First-principles data

Within DFT (PBEsol), a nanosheet of Hf4S3Se5 is found to have an electron affinity χ of 5.10 eV.
PtPd3Ge4 (Pm) was studied in DFT (PBE), where its average DOS within approximately ±0.4 eV of the Fermi level equals 0.301 states/eV per atom.
Within HSE06@PBE, the point defect O_F in K2PtF6 (potassium hexafluoroplatinate(IV)) (P-3m1, #164) (5.56% O) (remark: doubtful) is found to have a theoretical width of the largest electronic gap close to EF of 2.460 eV.
A (001)-oriented surface of wulfenite (lead molybdate) (I41/a, #88) (6.2 Å film) was studied in RPBE (remark: doubtful: it includes the strain energy of another functional's geometry), where its surface energy equals 0.14 J/m2.
Within PET-OMAD-S (machine-learned potential), the molybdenum tungsten oxide MoW2O9 (P-3m1, #164) is found to have a bulk modulus K of 227 GPa.
The (11-20) surface of In3NPSb (P3m1) (8.1 Å film) was studied in DFT (r2SCAN), where its ionization potential equals 4.75 eV.
the Cd3S2Se(11-20) surface (P3m1, #156) (8.5 Å film) was studied in DFT-LDA, where its ionization potential equals 6.12 eV.
the hafnium zirconium carbide HfZrC2 (R-3m, #166) was studied in DFT (PBE), where its lattice parameter a equals 3.310 angstrom and its c-axis length equals 16.21 angstrom.
Within DFT (r2SCAN), the point defect V_O[0] (next to 2 Sc and 1 Sn) in scandium tin oxide Sc4SnO8 (C2/m, #12) (26-atom cell, from the pure elements) (remark: doubtful: it includes the strain energy of another functional's geometry) is found to have a formation energy of 4.99 eV.
the zirconium tin sulfide ZrSnS4 (P-3m1, #164) was studied in DFT-LDA, where its theoretical width of the largest electronic gap close to EF equals 0.588 eV and its theoretical E_gap (HOMO-LUMO) equals 0.588 eV.
Within DFT-LDA, a neutral In vacancy in ScInN2 (Pmmn) (32-atom cell) (remark: doubtful: the moment doesn't fit the electron count, so bands are partly filled on this k-mesh) is found to have a net spin magnetisation per cell of 1.811 μB and a maximum site-projected spin moment of 0.222 μB.
Within DFT (PBEsol), Mg4Se3Te (Cm, #8) is found to have an average volume per atom of 27.8 Å3/atom.
InGaAl2O6 (R3) was studied in PBEsol+D3(BJ), where its energy of mixing ΔE_mix (reference states: InAlO3 and GaAlO3, both in space group R3c) equals 12.54 meV per atom.
the Ir-Ru compound IrRu (C2/m, #12) was studied in DFT (PBE) (remark: doubtful: it includes the strain energy of another functional's geometry), where its formation enthalpy equals -0.02 eV/atom.
Within DFT (PBE), the Ni2SeS(11-20) surface (P-6m2, #187) (7.1 Å film) is found to have an average DOS within approximately ±0.2 eV of the Fermi level of 1.046 states/eV per atom.
Within PBE+D3, the corundum-type indium oxide(0001) surface (4.9 Å film) is found to have an ionization potential of 5.63 eV. In the lab, In2O3 (Ia-3) shows an ionisation energy of 8.15 eV.
YVSi2S2 (P4mm, #99) was studied in DFT (PBE), where its net magnetic moment μ equals 0.05 μ_B/atom.
Within DFT (PBEsol), the (11-20) surface of AgCuAl (P3m1) (5.6 Å film) is found to have a vacuum work function of 4.19 eV.
Within PBE+D3(BJ), a nanosheet of 3R-molybdenum diselenide (R3m, #160) (3 layers) is found to have a cleaving energy of 0.58 J/m2.
Within DFT-LDA, Cu substituting for Ni in NiCoSi4 (R-3m) (1 in 4) (remark: doubtful: it includes the strain energy of another functional's geometry) is found to have an energy of substitution of 1.90 eV.
Within PBEsol+D3(BJ), a (010)-oriented surface of indium gallium nitride In3GaN4 (Cm, #8) (6.9 Å film) is found to have an ionization potential of 5.37 eV.
B20 manganese monosilicide was studied in DFT (PBE), where its average DOS within approximately ±0.2 eV of the Fermi level equals 0.636 states/eV per atom, its spin polarisation near the Fermi level equals -42.39 % and its maximum site-projected spin moment equals 0.958 μB. When it is measured, the ordered moment is 0.4 μB (cubic B20, for Mn, 0 K).
A (11-20)-oriented surface of gold indium telluride AuInTe2 (R3m, #160) (6.8 Å film) was studied in DFT (PBEsol), where its surface energy equals 0.26 J/m2.
The point defect Vac_V[0] (6-fold site) in tantalum vanadium nitride Ta2VN3 (P3, #143) (36-atom cell) was studied in DFT (PBE), where its average DOS within approximately ±0.4 eV of the Fermi level equals 0.235 states/eV per atom.